DFT results

r²SCAN gives orthorhombic ordered Mg$_{0.75}$Zn$_{0.25}$O [Cmmm, No. 65] ((001) biaxial strain, ε = -1%) a mean phonon thermal conductivity κ$_{ph}$ at a temperature of 300 K of 23.64 W m⁻¹ K⁻¹ and an orientation-averaged phonon thermal conductivity at room temperature for isotopically pure material of 24.75 W m⁻¹ K⁻¹.
r²SCAN predicts that monoclinic Lu$_{4}$N$_{2}$O$_{3}$ [C2/m, No. 12] (lattice fixed to that of La$_{4}$N$_{2}$O$_{3}$) has a wavenumber of the lowest-lying optical phonon at the Brillouin zone centre (negative if imaginary) of -124.2 cm⁻¹, an orientationally averaged electronic relative permittivity ε$_{r}$,∞ of 4.590 and a zero-frequency electronic refractive index (directional average) of 2.142.
PBEsol gives trigonal ordered In$_{0.5}$Al$_{0.5}$As$_{0.25}$P$_{0.75}$ [P3m1, No. 156] a wavenumber of the lowest-lying optical phonon at the Brillouin zone centre (negative if imaginary) of 41.64 cm⁻¹.
non-SCC DFTB (tight binding) gives alpha-cristobalite SiO$_{2}$ ((110) biaxial strain, ε = +1%) a strain-induced change in total energy of 0.369 meV per atom and an average in-plane stress (σ$_{xx}$ + σ$_{yy}$)/2 (tensile > 0) of 0.449 GPa.
PBEsol predicts that Au3VSe4 [P-43m] (-0.75% biaxial strain in the (110) plane) has a V/N of 26.1 Å3/atom.
HSE06 gives TiV2Si6 [C222] (on the lattice of TiNb2Si6) an electronic density of states near the Fermi level (within about 0.2 eV) of 0.256 states/eV per atom.
r²SCAN predicts that cubic WSe$_{3}$ [Pm$\bar{3}$m, No. 221] ((001) biaxial strain, ε = +1.6%) (remark: doubtful) has a strain-induced change in total energy of 7.427 meV per atom.
r²SCAN predicts that monoclinic Cu$_{2}$CdSiS$_{2}$Te$_{2}$ [C2, No. 5] (uniaxial [001] strain of +1%) has a strain-induced change in total energy of 0.352 meV per atom and a stress along the uniaxial loading direction (positive for tension) of 0.491 GPa.
SevenNet-0 (machine-learned potential) predicts that orthorhombic SrAl$_{2}$O$_{4}$ [Pnma, No. 62] has a V/N of 10.5 Å3/atom. As measured, SrAl2O4 (P21) has a volume of 13.71 Å³/atom (diffraction).
PBEsol predicts that triclinic CaB$_{2}$SiS$_{6}$ [P1, No. 1] has a calculated electronic band gap of 2.47 eV.
PBEsol gives RbCu2AgTeSe [Cm] a polycrystalline longitudinal sound velocity of 2.403 km s⁻¹, a S-wave velocity of the polycrystalline material of 1.367 km s⁻¹ and a Debye temperature from elastic constants of 146.3 K.
vdW-DF-cx predicts that monoclinic KZrO$_{3}$ [C2/m, No. 12] has a calculated electronic band gap of 3.17 eV.
PBEsol predicts that Cs2SbF5 [Cmcm] has an orientationally averaged electronic relative permittivity ε$_{r}$,∞ of 2.549 and a zero-frequency electronic refractive index (directional average) of 1.597.
PBEsol gives Sc4AlIn3O12 [P-1] (remark: doubtful: the cell and its end members may not have kept one structure) a ΔE$_{mix}$ vs. Pnma ScAlO$_{3}$ and Pnma ScInO$_{3}$ of 17.37 meV per atom.
LDA gives orthorhombic BaCu$_{4}$P$_{2}$ [Cmmm, No. 65] an electronic density of states near the Fermi level (within about 0.2 eV) of 0.368 states/eV per atom.
mTASK predicts that trigonal TiSn$_{2}$S$_{5}$Se [P3m1, No. 156] has a direction-averaged hole mass m$_{h}$ (harmonic mean) of 0.270 m₀.
HSE06 predicts that orthorhombic ordered Ta$_{0.25}$Nb$_{0.75}$Mo [Pmmm, No. 47] ([010] axis strained by +1.6%, remaining dimensions unchanged) (remark: without LO-TO splitting) has a top zone-centre optical mode of 252 cm⁻¹.
r²SCAN gives rhombohedral Ga$_{2}$AlBN$_{4}$ [R3m, No. 160] a heat of formation of -0.79 eV per atom.
SCAN predicts that hexagonal Ti$_{2}$PtPdGa$_{2}$ [P$\bar{6}$m2, No. 187] has a V/N of 14.9 Å3/atom.
PBEsol predicts that orthorhombic Y$_{2}$Au$_{2}$Sn [Immm, No. 71] has a wavenumber of the lowest-lying optical phonon at the Brillouin zone centre (negative if imaginary) of 27.96 cm⁻¹.
HISS predicts that orthorhombic TiNbPtAl$_{5}$ [Pmm2, No. 25] has an electronic density of states near the Fermi level (within about 0.2 eV) of 0.335 states/eV per atom.
r²SCAN gives Zr3V2CN4 [P3m1] a net magnetization of 0.26 Bohr magnetons per atom.
vdW-DF-C09 predicts that tetragonal Cu$_{2}$ZnSnSe$_{4}$ [I$\bar{4}$2m, No. 121] (uniaxial [110] strain of -2.4%) has a strain-induced change in total energy of 2.508 meV per atom and a stress along the uniaxial loading direction (positive for tension) of -1.433 GPa.
PBEsol gives tetragonal Al$_{3}$P$_{2}$As [I$\bar{4}$m2, No. 119] (remark: without LO-TO splitting) a top zone-centre optical mode of 437 cm⁻¹.
PBEsol gives tetragonal ordered Ga$_{0.2}$Al$_{0.8}$P$_{0.4}$As$_{0.6}$ [I$\bar{4}$m2, No. 119] (remark: without LO-TO splitting) a top zone-centre optical mode of 429 cm⁻¹.
HSE06 gives Heusler ZrRu$_{2}$Sn (biaxially strained by +1% in the (001) plane, cell otherwise fixed) a strain-induced change in total energy of 5.202 meV per atom and an average in-plane stress (σ$_{xx}$ + σ$_{yy}$)/2 (tensile > 0) of 4.953 GPa.
r2SCAN+rVV10 predicts that BaFeTeO6 [P312] has a V/N of 14.7 Å3/atom.
PBEsol predicts that monoclinic Sr$_{2}$HfSnO$_{6}$ [C2/m, No. 12] (remark: doubtful: two programs disagree under PBEsol; without LO-TO splitting) has a top zone-centre optical mode of 778 cm⁻¹.
PBEsol gives tetragonal V$_{2}$SiO$_{5}$ [I4$_{1}$/amd, No. 141] (uniaxial [001] strain of -1.5%) (remark: without LO-TO splitting) a top zone-centre optical mode of 966 cm⁻¹.
GFN1-xTB (tight binding) gives rhombohedral In$_{2}$Al$_{5}$P$_{3}$As$_{4}$ [R3m, No. 160] (uniaxial [0001] strain of -3%) a V/N of 22.5 Å3/atom.
PET-OMat-S (machine-learned potential) gives tetragonal Al$_{2}$S$_{2}$Se [I4$_{1}$md, No. 109] a heat of formation of -1.01 eV per atom.
r²SCAN predicts that trigonal Zn$_{2}$ZrN$_{2}$ [P$\bar{3}$m1, No. 164] (remark: without LO-TO splitting) has a top zone-centre optical mode of 559 cm⁻¹.